Calculations on Ti8In2C3N3 (P-3m1) with DFT-r2SCAN yield a density of electronic states g(E) within roughly 0.4 eV on either side of the Fermi level of 0.331 states/eV per atom.
Calculations on Al2IrCoO8 (Immm) with DFT-r2SCAN yield a density of 6.450 g/cm^3, a mean NN distance of 1.864 Å, an a-axis length of 5.842 Å, a b-axis length of 6.111 Å, a lattice constant c of 6.247 Å and a mean Ir–neighbor distance (6 nearest neighbors) of 1.914 Å.
With DFT-r2SCAN, we obtain for ZnNi2V (P4/mmm) a formation energy from the elements of -0.2 eV atom⁻¹.
Calculations on the (10-10) surface of Y3PdAl3Si2 (P-62m) (17.8 Å film) with DFT-HSE06 yield a density of electronic states g(E) within roughly 0.2 eV on either side of the Fermi level of 0.283 states/eV per atom.
Calculations on the (110) surface of V2Sn (I4/mmm) (11.4 Å film) with DFT (LDA) (remark: doubtful: it includes the strain energy of another functional's geometry) yield an E_surf of 1.8 J/m².
With r²SCAN+D3(BJ), we obtain for SbAs (Imm2) a calculated E_gap of 0.0 eV. Measurements on SbAs (R3m) find a band gap of 0 eV (metallic, no gap).
Calculations on the neutral Mo(i) defect in Mo2W2STe7 (P1) (24-atom cell) with DFT-HSE06 (remark: doubtful: the moment doesn't fit the electron count, so bands are partly filled on this k-mesh) yield a calculated energy gap between occupied and unoccupied states of 0.000 eV, a total spin magnetic moment of the cell of 1 μB and a largest single-site spin moment (m_max) of 0.715 μB.
With vdW-DF-cx, we obtain for the Sb(S) defect (site 2 of 3) in Ta2PtS6 (C2/m) (1 in 18) a density of electronic states g(E) within roughly 0.4 eV on either side of the Fermi level of 0.226 states/eV per atom.
With DFT-r2SCAN, we obtain for the (110) surface of HfZr3CN3 (P4mm) (11.4 Å film) a mean NN distance of 2.231 Å, a vertical distance between the film's topmost and bottommost nuclei of 9.413 Å and a shortest interatomic distance of 2.145 Å.
Calculations on the Se(Cd) defect in rock-salt CdS (1 in 27) with DFT-r2SCAN yield an a-axis length of 5.473 Å, an avg. dopant–NN distance (6 neighbors) of 2.788 Å and a ΔV/V (per-atom volumes) of 1.019 %.
With PBEsol+D3, we obtain for ZnSe (Pmmn) a calculated Eg (direct) of 1.141 eV. As measured, ZnSe (cubic, F-43m) has a band gap of 2.67 eV (300 K).
With DFT-PBEsol, we obtain for the Ge(Sb) defect (5-fold site) in a sheet of InSb2S4F (1 in 8) a total spin magnetic moment of the cell of 1 μB and a largest single-site spin moment (m_max) of 0.193 μB.
Calculations on a (10-10) slab of NiSrSi2 (R-3m) (6.7 Å film) with DFT (LDA) (remark: doubtful: it includes the strain energy of another functional's geometry) yield an E_surf of 1.4 J/m².
With r²SCAN+D3(BJ), we obtain for the Ta(Nb) defect (site 1 of 2) in MoWNb2S8 (Pm) (1 in 4) a density of electronic states g(E) within roughly 0.4 eV on either side of the Fermi level of 0.436 states/eV per atom.
Calculations on the (11-20) surface of B4PAs2Sb (R3m) (3.4 Å film) with DFT-r2SCAN yield an E_vac − E_CBM of 4.1 eV.
With BEEF-vdW, we obtain for a (1 1 0) slab of ZnZr4Hf (P4/mmm) (6.6 Å film) a density of electronic states g(E) within roughly 0.2 eV on either side of the Fermi level of 1.418 states/eV per atom.
Calculations on Sn2Co2AgNi3 (Pm) with PBEsol+DMFT yield a calculated E_gap of 0.0 eV.
With DFT-r2SCAN, we obtain for the neutral Ni(Pd) defect in AlNiPdRh (F-43m) (32-atom cell) a density of electronic states g(E) within roughly 0.4 eV on either side of the Fermi level of 0.719 states/eV per atom, a spin polarization around the Fermi energy of -61.63 %, a total spin magnetic moment of the cell of 8.357 μB and a largest single-site spin moment (m_max) of 0.917 μB.
Calculations on the neutral In(Al) defect (next to 11 Al and 1 In) in Al8In (I4/mmm) (27-atom cell) with DFT-HSE06 (remark: doubtful) yield a density of electronic states g(E) within roughly 0.4 eV on either side of the Fermi level of 0.390 states/eV per atom.
With DFT-HSE06, we obtain for the neutral Va(Se) defect (next to 3 In and 1 Sb) in In4AgSbSe8 (R3m) (28-atom cell, from the pure elements) (remark: doubtful: it includes the strain energy of another functional's geometry) a formation energy of 1.2 eV.
Calculations on the neutral Va(O) defect (next to 1 Te) in NiLa2Ba2Te2O12 (R-3) (38-atom cell) with r²SCAN+rVV10 yield a total spin magnetic moment of the cell of 4 μB and a largest single-site spin moment (m_max) of 1.691 μB.
With DFT-PBEsol, we obtain for Ni3B2 (C2/m) a V/N of 8 Å³/atom.
Calculations on CsCrSe2 (R3m) with r²SCANh yield a V/N of 26 Å³/atom.
Calculations on a neutral H interstitial in CaIrSn3 (I4mm) (25-atom cell) with DFT-r2SCAN yield a density of electronic states g(E) within roughly 0.4 eV on either side of the Fermi level of 0.330 states/eV per atom.
With PBEsol+DMFT, we obtain for the (100) surface of Ti2VO6 (Pnnm) (9.3 Å film) (remark: doubtful: the cells may differ in a second way, such as a distortion that only some of them made, so their differences needn't come from the stated change) a largest lasting magnetic moment of any d shell in the paramagnetic regime of 1.870 μB and a largest unscreened (instantaneous) d-shell local moment of 2.147 μB.
With DFT-r2SCAN, we obtain for a (1 1 1) slab of Rh3Cr (Pm-3m) (6.5 Å film) a work function φ of 4.8 eV.
With DFT-PBEsol, we obtain for a (0 0 1) slab of CuPt2 (I4/mmm) (16.7 Å film) a calculated E_gap of 0.0 eV.
Calculations on HgCd5S4Te2 (P1) with HLE17 yield a calculated width of the largest electronic gap close to EF of 0.780 eV and a calculated energy gap between occupied and unoccupied states of 0.780 eV.
Calculations on a (100)-oriented film of NiRu2Mo (about 8 Å thick ({11-20} on the underlying hexagonal axes), with Pt for the outermost Ni) with DFT-PBEsol yield a calculated E_gap of 0.0 eV.
With DFT-r2SCAN, we obtain for a (11-20) slab of ordered Cd0.5Hg0.5Te (P3m1) (9.2 Å film) an E_vac − E_VBM of 5.4 eV.
Calculations on the neutral Va(O) defect (site 6 of 6) in Sr2H3B5O11 (C2) (42-atom cell) with HSEsol yield a calculated width of the largest electronic gap close to EF of 5.509 eV and a calculated energy gap between occupied and unoccupied states of 5.509 eV.
With DFT-PBEsol, we obtain for the (001) surface of ZrIr4Sn6 (I-42m) (4.8 Å film) a density of electronic states g(E) within roughly 0.2 eV on either side of the Fermi level of 0.615 states/eV per atom.